First-principles data

Measurements on MgMoN2 (P63/mmc) find a volume of 9.68 Å³/atom (298 K, diffraction). PBEsol+U predicts that MgMoN2 (P6_3/mmc) has a mean atomic volume of 9.6 Å3/atom. Experiment gives Ga2Se3 (Cc) a volume of 24.56 Å³/atom (diffraction). SevenNet-l3i5 (machine-learned potential) predicts that Ga2Se3 (digallium triselenide) (I4_1md) has a mean atomic volume of 29.3 Å3/atom. DFT (PBEsol) gives Fe9ZnCd2 (Cmmm) (remark: doubtful) a mean atomic volume of 12.0 Å3/atom. hybrid DFT (HSE06) gives ZnNiH3 (Pm-3m) a mean atomic volume of 7.1 Å3/atom. EAM (force field) predicts that TiAuAl (Cmcm) (remark: doubtful: it relaxed to a cell whose proportions differ from the given one's by over 8%) has a mean atomic volume of 17.9 Å3/atom. HISS predicts that AlB2 (aluminum diboride) (P6/mmm) (-0.5% strain applied along the [0001] axis) has a mean atomic volume of 8.3 Å3/atom. DFT (PBEsol) gives NaAcPH (P4/nmm) a mean atomic volume of 20.1 Å3/atom. r2SCAN+rVV10 predicts that CdI2-type hafnium disulphide has a mean atomic volume of 22.3 Å3/atom. ωB97X gives CdGeN2 (I-42d) a mean atomic volume of 13.1 Å3/atom. Measurements on Nb3In (Pm-3n) find a volume of 18.64 Å³/atom (diffraction). DFT (PBEsol) gives Nb3In (P4/mmm) a mean atomic volume of 18.3 Å3/atom. DFT (PBEsol) predicts that Mg2Cd3S2Te3 (Imm2) has a mean atomic volume of 29.4 Å3/atom. hybrid DFT (HSE06) gives NaScSSe (P3m1) a mean atomic volume of 23.9 Å3/atom.